Computed values

Calculations on beta-CsSnBr3 (+3% biaxial strain in the (001) plane) with PBEsol yield an atomic volume of 39.7 Å^3/atom. With r2SCAN, we obtain for MnCo15 (Pm-3m) an atomic volume of 11.1 Å^3/atom. With PBEsol, we obtain for MgLu3Rh3Cu2 (Amm2) (+0.8% biaxial strain in the (001) plane) an atomic volume of 17.7 Å^3/atom. With PBEsol, we obtain for Zr2TiCo2Si3 (Cmc21) (-1% biaxial strain in the (001) plane) an atomic volume of 14.3 Å^3/atom. Calculations on Cd2Zn2SeTe3 (Amm2) with Stillinger-Weber (force field) yield an atomic volume of 29.5 Å^3/atom. With PBEsol, we obtain for HfMnCoPt (Pmmm) (-0.5% biaxial strain in the (001) plane) an atomic volume of 14.2 Å^3/atom. With MACE-MPA-0 (machine-learned potential), we obtain for Z phase (NbCrN) an atomic volume of 11.3 Å^3/atom. Measurements on it find a volume of 11.36 Å³/atom (diffraction). With EAM (force field), we obtain for Ag3Co3Al (R3m) an atomic volume of 14.6 Å^3/atom. With N12, we obtain for CdGa4Sb4Se (R3m) an atomic volume of 28.6 Å^3/atom. With r2SCAN, we obtain for YSc3Ru6Ni2 (R3m) an atomic volume of 15.9 Å^3/atom. Calculations on Nb2RuCo3 (R-3m) (+3% biaxial strain in the (0001) plane) with PBEsol yield an atomic volume of 13.5 Å^3/atom. Calculations on Ag5Si (P-62m) with mBEEF yield an atomic volume of 16.7 Å^3/atom.